Computed values

We ran r2SCAN meta-GGA on Ir3 Mn5 N1 (space group P4/mmm) and found that its volume is 12.7 Å³/atom.

We ran r2SCAN+U on Ba1 Fe1 Ir1 Na1 O6 (space group R3) and found that its volume is 12.2 Å³/atom.

When Ac3 Bi2 Sb1 (space group I4/mmm) is calculated with r2SCAN meta-GGA, the volume is 40.5 Å³/atom.

We ran r2SCAN meta-GGA on BeUN2 (space group Cmcm) and found that its volume is 10.6 Å³/atom.

We ran HSE06 hybrid DFT on beta-BaCu2S2 and found that its volume is 19.4 Å³/atom. In the lab, BaCu2S2 (Pnma) shows a volume of 19.51 Å³/atom (diffraction).

We ran HSE06 hybrid DFT on ilmenite-type zinc metasilicate (space group R-3) and found that its volume is 9.0 Å³/atom. Experimentally, ZnSiO3 (C2/c) has a volume of 11.05 Å³/atom (diffraction).

When As1 Cr1 Ni1 (space group P-62m) is calculated with r2SCAN+rVV10, the volume is 13.3 Å³/atom. Measurements on it find a volume of 13.09 Å³/atom (diffraction).

When calcium bromide (space group P-3m1) is calculated with r2SCAN+rVV10, the volume is 32.2 Å³/atom. In the lab, CaBr2 (Pnnm) shows a volume of 32.74 Å³/atom (diffraction).